DFT results

Pb3HgS4 (P-43m)
functional: DFT-r2SCAN
ΔEf: -0.3 eV per atom

Ba2OTe (P4/nmm), -3% biaxial strain in the (001) plane, other dimensions held
functional: GAM
theoretical smallest valence-to-conduction band gap at the same k-point: 1.892 eV
measured: unstrained Ba2OTe (P4/nmm): band gap 2.93 eV (single crystal, optical absorption edge)

TaNbMn2Ni4 (P4/mmm), uniaxial strain ∥ [001]: -0.5%
functional: DFT-PBEsol
magnetic moment: 0.6 μB/atom

Lu6PtIn2 (P-62m)
functional: r2SCAN-L
density of states within about 0.2 eV of the Fermi energy: 1.122 states/eV per atom

Al4NbC5 (I4/m)
functional: SevenNet-l3i5 (machine-learned potential)
remark: without LO-TO splitting
highest-frequency Γ mode without LO–TO splitting: 741 cm^-1

GeSnS2Se2 (Cm)
functional: rVV10
remark: doubtful: the gap is so narrow that the bands may be inverted
orientationally averaged effective hole mass (harmonic average): 0.733 m_e

orthorhombic MgSiN2 (Pna21), at 6 GPa
functional: DFT-PBEsol
atomic volume: 10 Å^3/atom

Cs3NbSe2Te2 (Fmm2)
functional: PBEsol+D3(BJ)
orientationally averaged effective hole mass (harmonic average): 1.135 m_e

Ag3GeF7 (R3m), +1.5% uniaxial strain along [11-20]
functional: SevenNet-l3i5 (machine-learned potential)
atomic volume: 14 Å^3/atom

Au2AgIn (I4/mmm), in the Au2CuIn lattice
functional: optB86b-vdW
density of states within about 0.2 eV of the Fermi energy: 0.274 states/eV per atom
average electron speed at the Fermi level: 13.52 10⁵ m/s

ScNi2Zn (P4/mmm)
functional: DFT-PBEsol
B0: 138 GPa

HfZr2Se6 (P-31m), P-31m ordering, 33% unlike pairs
functional: rev-vdW-DF2
ΔEf: -1.4 eV per atom

CaLu2O4 (Fd-3m)
functional: TPSS
remark: doubtful: it includes the strain energy of another functional's geometry
ΔEf: -3.5 eV per atom

SiSb4Se7 (P-3m1)
functional: rev-vdW-DF2
elastic stiffness c44: 28.28 GPa
Hill-averaged Poisson ratio: 0.228

Fe2S3 (P21/m)
functional: BLYP
remark: doubtful: it includes the strain energy of another functional's geometry
ΔEf: -0.3 eV per atom

Ba4TaNbO9 (P3c1)
functional: DFT-r2SCAN
atomic volume: 17 Å^3/atom

TaNi7 (I4/mmm)
functional: DFT-r2SCAN
density of states within about 0.2 eV of the Fermi energy: 1.069 states/eV per atom

Ru2Al3 (I4/mmm)
functional: DFT-PBEsol
atomic volume: 13 Å^3/atom

RbMg4Bi3 (P4/mmm)
functional: DFT-r2SCAN
me*: 0.38 m_e

Ta3Mo5 (Imm2), external pressure of 8 GPa
functional: DFT-r2SCAN
a-axis length: 3.168 Å
b: 4.473 Å
c lattice constant: 17.95 Å
ρ: 13.35 g/cm3
mean NN distance: 2.709 Å
minimum first-shell coordination distance d_min of Ta: 2.695 Å

CrAu3 (Pm-3m), -1% (001) biaxial strain
functional: DFT-PBEsol
atomic volume: 16 Å^3/atom

willemite-II Si3N4, +0.5% (001) biaxial strain
functional: MACE-MPA-0+D3(BJ) (machine-learned potential)
atomic volume: 10 Å^3/atom
measured: unstrained Si3N4 (P63/m): volume 10.39 Å³/atom (150 K, diffraction)

Ag3ReF7 (Cm)
functional: DFT-r2SCAN
remark: doubtful: it includes the strain energy of another functional's geometry
ΔEf: -1.7 eV per atom

Pd5Ag2Cu2Sn3 (Imm2), uniaxial strain ∥ [001]: +2.4%
functional: SOGGA
density of states within about 0.4 eV of the Fermi energy: 0.381 states/eV per atom